Formula, Symmetry, System, Functional, Remark, Result, experiment
orthorhombic Ge8SiC, Imm2, -, r²SCAN, -, density of states within about 0.4 eV of the Fermi level 0.068 states/eV per atom, -
Na3SmBr6, R-3, -, r²SCAN, -, volume 31.9 Å³ per atom, -
monoclinic InCuGa2O4, C2/m, "neutral vacant indium site, 32-site supercell, all Δμ = 0 relative to the elemental phases", LDA, doubtful: it includes the strain energy of another functional's geometry, formation energy 0.92 eV, -
tetragonal ZrPd9Sb2, P4/mmm, -, LDA, -, density of states within about 0.4 eV of the Fermi level 0.476 states/eV per atom, -
tetragonal HfZrAuAg, P4mm, -, PET-OMAD-S (machine-learned potential), -, lowest optical phonon at the zone centre (negative if imaginary) 111.4 cm⁻¹, -
scheelite-type DyVO4, -, "(001) surface plane, 5.6 Å thick", HSE06, -, calculated band gap 4.79 eV, "bulk DyVO4 (I41/amd): band gap = 3.65 eV (powder, diffuse reflectance)"
triclinic K6CuSi2O8, P-1, -, PBEsol+SOC, -, "largest spin moment on one atom 0.517 μB; largest orbital moment on one atom, in size 0.026 μB", -
Sc2FePt, -, "slab model of the (110) surface, about 11 Å thick, with cobalt in place of the outermost iron", PBEsol, -, mean distance to the nearest neighbour 2.636 Å; height between the outermost atoms 9.040 Å; distance from a replaced site to the nearest atom of the rest of the film 2.482 Å, -
monoclinic Mo2WMn6Si3, C2/m, -, PBEsol, -, bulk modulus 282 GPa, -
hexagonal Ag12Al5Ga, P-62m, -, HSE06, -, density of states within about 0.4 eV of the Fermi level 0.245 states/eV per atom; energy of mixing from Ag2Al and Ag2Ga in the P-62m structure 1.202 meV/atom, -
Ag6Ni2RhAu3, Cmmm, -, r²SCAN, -, formation energy 0.15 eV per atom, -
trigonal Li2SrSe2, P-3m1, -, HSE06, -, lattice constant a 4.322 Å; lattice constant c 7.131 Å; density 3.734 g/cm³; mean distance to the nearest neighbour 2.678 Å; shortest distance between two atoms 2.571 Å, -